Calculations on LiBaScP2 (space group I-4m2) with HSEsol yield a net magnetic moment of 0.0 μB/atom. With r²SCAN, we obtain for Sr3Ti4F18 (space group P-1) (remark: the magnetic order is undecided) a net magnetic moment of 0.2 μB/atom. Calculations on BaTi2OTe2 (space group P4/mmm) with r²SCAN yield a net magnetic moment of 0.0 μB/atom. With r²SCAN, we obtain for La2SnI2 (space group No. 164) a net magnetic moment of 0.0 μB/atom. Calculations on Pr2Lu4O9 (space group No. 8) with r²SCAN (remark: 4f moments left out) yield a net magnetic moment of 0.0 μB/atom. Calculations on CsFeSiO4 (space group No. 216) with r²SCAN yield a net magnetic moment of 0.0 μB/atom. Calculations on barium difluoride (BaF2) (space group No. 186) with PBE yield a net magnetic moment of 0.0 μB/atom. With PBE, we obtain for EuGd3C2Cl3 (space group No. 11) a net magnetic moment of 3.1 μB/atom. Calculations on BiIrSe (space group No. 14) with r²SCAN yield a net magnetic moment of 0.0 μB/atom. Calculations on Ta2CSe2 (space group No. 166) with r2SCAN+rVV10 yield a net magnetic moment of 0.0 μB/atom. With r2SCAN+rVV10, we obtain for GePN3 (space group No. 15) a net magnetic moment of 0.0 μB/atom. Calculations on CsAg2As (space group P4/nmm) with r2SCAN+rVV10 yield a net magnetic moment of 0.0 μB/atom. Calculations on Ruddlesden–Popper Cs2CdCl4 (space group I4/mmm) with PBE yield a net magnetic moment of 0.0 μB/atom. Calculations on Co2TeO6 (space group No. 162) with r2SCAN+U yield a net magnetic moment of 0.0 μB/atom. With r²SCAN, we obtain for Li4GaSbO6 (space group No. 5) a net magnetic moment of 0.0 μB/atom. Calculations on NiCoSe2 (space group No. 164) with r²SCAN yield a net magnetic moment of 0.2 μB/atom. Calculations on EuGaSi (space group No. 194) with r²SCAN yield a net magnetic moment of 0.0 μB/atom. With r²SCAN, we obtain for UPtSi (space group No. 63) a net magnetic moment of 0.0 μB/atom. Calculations on MnCoGe (space group No. 186) with r²SCAN (remark: the magnetic order is undecided) yield a net magnetic moment of 0.0 μB/atom. Experiment gives MnCoGe (Pnma) a net moment of 1.38 μB/atom. Calculations on TaV6Sn2Ge4 (space group No. 191) with r²SCAN yield a net magnetic moment of 0.0 μB/atom. With r²SCAN, we obtain for TlSrPbTaO6 (space group No. 146) a net magnetic moment of 0.0 μB/atom. With r2SCAN+rVV10, we obtain for In2ThBr6 (space group No. 15) a net magnetic moment of 0.0 μB/atom. Calculations on KDy2NiO5 (space group No. 12) with r²SCAN (remark: 4f moments left out) yield a net magnetic moment of 0.1 μB/atom. With r2SCAN+U, we obtain for Ca2CrSbO6 (space group No. 11) a net magnetic moment of 0.0 μB/atom. Experimentally, Ca2CrSbO6 (P21/c) has a saturation moment per atom of 0.235 μB (polycrystal, 2 K, magnetization). With r2SCAN+U, we obtain for lithium hexafluoroferrate(III) (Li3FeF6) (space group No. 146) (remark: the magnetic order is undecided) a net magnetic moment of 0.0 μB/atom. With r²SCAN, we obtain for Cu2Zn3F12 (space group No. 148) a net magnetic moment of 0.0 μB/atom. Calculations on Rb2LiMoCl6 (space group No. 187) with r²SCAN yield a net magnetic moment of 0.0 μB/atom. Calculations on Ba3Nb2Tc2O12 (space group Amm2) with r²SCAN yield a net magnetic moment of 0.0 μB/atom. Calculations on Hf2ZnBi2 (space group No. 71) with PBE yield a net magnetic moment of 0.0 μB/atom. Calculations on NbOBrF2 (space group Cm) with r2SCAN+rVV10 yield a net magnetic moment of 0.0 μB/atom. Calculations on Ta6AlSn (space group No. 200) with PBE yield a net magnetic moment of 0.0 μB/atom. With r2SCAN+U, we obtain for CaMnO2 (space group R-3m) a net magnetic moment of 0.0 μB/atom.